First-principles data

compound; space group; method; largest thermodynamic driving force for aqueous decomposition at pH 0 over the 1.23 to 1.8 V potential window, normalized per Mn atom [eV]
MnSnO4; P21/c; derived from a Pourbaix diagram (r2SCAN+U, with tabulated energies of ions and oxides); 0.94